First-principles data

At the optB86b-vdW level, CaI₂ (space group No. 62) shows a theoretical band gap of 3.67 eV. Experimentally, CaI2 (P-3m1) has a band gap of 6.0 eV.
According to MACE-MPA-0 (machine-learned potential), CdMgTiSe4 (space group I-4) has a formation energy of -0.90 eV per atom.
According to r2SCAN meta-GGA, Sn5CdSe6 (space group C2/m) (on the lattice of Sn5GeSe6) has a mean distance to the nearest neighbour of 2.909 Å and a mean distance from the Cd site to its 6 nearest neighbours of 2.890 Å.
At the r2SCAN meta-GGA level, CdCu₈ (space group No. 139) shows a formation energy of 0.04 eV per atom.
At the optB88-vdW level, Hf₂TiSiO₈ (space group No. 10) shows a theoretical band gap of 2.07 eV.
At the r²SCAN+rVV10 level, Mo₂GaC MAX phase (space group No. 194) ([112̄0] axis strained uniaxially by +1.5%) shows a density of states within about 0.2 eV of the Fermi level of 0.540 states/eV per atom.
At the r2SCAN meta-GGA level, RuInO4 (space group P21/c) (+3% biaxial strain in the (001) plane) (remark: doubtful: the average over energy may be far from the value at the Fermi level itself, and can even change the other way) shows a density of states within about 0.4 eV of the Fermi level of 0.185 states/eV per atom.
According to r2SCAN meta-GGA, Ba₂Mg₄CoPt (space group No. 38) (ordered, space group Amm2, 44% unlike pairs) has a magnetic moment of 0.19 μB per atom.
At the revTPSS level, Pd₅Sn (space group No. 59) shows a density of states within about 0.4 eV of the Fermi level of 0.763 states/eV per atom.
At the r²SCAN+D3(BJ) level, SnReS3Se (space group C2/m) shows a formation energy of -0.29 eV per atom.
At the r²SCAN+D3(BJ) level, C₂₀H₁₇N₃O₃ (space group No. 1) shows a theoretical band gap of 3.17 eV.
At the TM level, MnRhCoAl (space group No. 215) (remark: doubtful: it includes the strain energy of another functional's geometry) shows a formation energy of -0.47 eV per atom.
According to TPSS, ordered Sn₁.₅Ge₃.₅Pb (space group No. 8) (remark: doubtful: it includes the strain energy of another functional's geometry) has a formation energy of 0.18 eV per atom.
According to rev-vdW-DF2, ZrSiC₂ (space group No. 160) (remark: without LO-TO splitting) has a highest zone-center phonon of 851 cm⁻¹.
At the TM level, Ta₆FeP₂ (space group No. 189) (strained +3.38% in shear between [11̄00] and [112̄0]) shows a theoretical band gap of 0.00 eV.
At the DFT (PBEsol) level, CaGeTe₂O₈ (space group No. 166) shows a formation energy of -1.25 eV per atom.
According to MACE-MPA-0+D3(BJ) (machine-learned potential), ordered PbCdS₁.₅Se₀.₅ (space group No. 160) has an elastic constant C44 of 32.87 GPa, a Poisson's ratio (Hill average) of 0.331, a longitudinal speed of sound in a polycrystal of 3.692 km/s, a transverse speed of sound in a polycrystal of 1.854 km/s and an elastic Debye temperature of 216.4 K.
At the HSE06 hybrid DFT level, NaInO2 (space group R-3m) (-2.4% uniaxial strain along [1-100]) shows a volume of 12.3 Å³ per atom.
According to rVV10, TiMoReSe₆ (space group No. 156) has a formation energy of -0.53 eV per atom.
At the DFT (PBEsol) level, stannite Cu2HgGeS4 (space group I-42m) (-1% biaxial strain in the (100) plane) shows a theoretical band gap of 0.00 eV. In experiments on unstrained Cu2HgGeS4 (high-temperature orthorhombic, Pmn21), the band gap is 1.6 eV.
At the OFR2 level, Zr4Rh4SbAs3 (space group P-43m) (-1.5% uniaxial strain along [001]) shows a hole mass (harmonic mean over directions) of 0.372 m_e.
According to r2SCAN meta-GGA, Sc4P2SbAsO16 (space group Immm) (+2.4% uniaxial strain along [010], other dimensions held) has a mean distance to the nearest neighbour of 1.817 Å, a shortest distance from Sb to its first shell of neighbours of 1.900 Å and a longest distance from Sb to its first shell of neighbours of 2.054 Å.
At the SCAN level, LuBi (space group No. 221) shows a formation energy of -0.53 eV per atom.
At the DFT (PBEsol) level, cubic perovskite PbHfO₃ shows a volume of 13.9 Å³ per atom. In experiments on PbHfO3 (Pbam), the volume is 14.12 Å³/atom (diffraction).